Formula, Space group, Case, Method, Calculated bandgap [eV], expt.
Mg3HgS4, P-43m, at 2 GPa, GW (G0W0@PBE), 3.3, -
monoclinic ordered HfS₁.₅Se₀.₅, No. 6, -, vdW-DF3-opt1, 0.7, -
rhombohedral CdMg₃STe₃, No. 160, -, HSE, 2.5, -
rhombohedral strontium zinc oxide (SrZnO₂), No. 166, "(101̄0)-plane biaxial strain: +2%, cell clamped out of plane", vdW-DF, 2.1, "SrZnO2 (Pnma): band gap 3.95 eV (nanostructure, optical absorption edge)"
tetragonal CuPt₂Pd, No. 123, -, HSE, 0.0, -
hexagonal SrBa₂Cl₆, No. 189, shear strain of +4.5% between the [11̄00] and [0001] directions, B3LYP, 6.0, -
orthorhombic RuTa, No. 65, -, TM, 0.0, -
tetragonal TlRbCs₂Cl₄, No. 139, "+2% uniaxial deformation along [001], cell otherwise fixed", r2SCAN0, 6.0, -
Ge3Sb2SeTe5, R3m, -, HSE, 0.0, -
tetragonal ordered In₀.₅Al₀.₅Sb, No. 122, -, HSE, 1.2, -
monoclinic BAl₂N₃, No. 9, +2% equibiaxial strain in (100), PBE0-1/3, 5.5, -
rhombohedral Ag₃Cs₃Sb₂, No. 166, -, HSE, 1.8, -